Simulation summary

MgSe2 [Pnnm] by HSE06 → calculated minimum direct band gap 2.16 eV
chalcopyrite NaPN2 [I-42d] by HSE06 → calculated minimum direct band gap 6.31 eV, mass density 3.17 g/cm^3
pseudowollastonite-type BaGeO3 [C2/c] by HSE06 → calculated minimum direct band gap 5.52 eV
Ba2BiAlO6 [Fm-3m] by HSE06 → calculated minimum direct band gap 1.46 eV, mass density 7.59 g/cm^3, energy above the convex hull of competing phases 51 meV/atom
Sr4SnS5 [I4] by HSE06 → calculated minimum direct band gap 2.83 eV, mass density 3.85 g/cm^3
Na2CrO4 [R-3] by r²SCAN → calculated minimum direct band gap 3.25 eV
InC2N3 [Ama2] by HSE06 → calculated minimum direct band gap 2.56 eV
Pb2SnI2Cl4 [R-3m] by HSE06 → calculated minimum direct band gap 3.26 eV
Rb2ZrAs2 [Ibam] by HSE06 → calculated minimum direct band gap 1.20 eV
InCr3O6 [R3] by r2SCAN+U+rVV10 → calculated minimum direct band gap 2.90 eV
HgCl2 [Pnma] by HSE06 → calculated minimum direct band gap 4.11 eV [experimental value: band gap = 4.4 eV]
KBi2VO6 [R3] by HSE06 → calculated minimum direct band gap 2.88 eV
CaAl2P2 [R-3m] by HSE06 → calculated minimum direct band gap 2.36 eV
RbBrCl4 [C2/m] by HSE06 → calculated minimum direct band gap 3.61 eV
Be2PdS3 [P-4m2] by HSE06 → calculated minimum direct band gap 2.08 eV, mass density 3.88 g/cm^3, energy above the convex hull of competing phases 5 meV/atom
CaSnN2 [I-42d] by HSE06 → calculated minimum direct band gap 2.39 eV, mass density 4.90 g/cm^3, energy above the convex hull of competing phases 30 meV/atom [experimental value: CaSnN2 (R-3m): band gap = 2.3 eV (UV-vis diffuse reflectance)]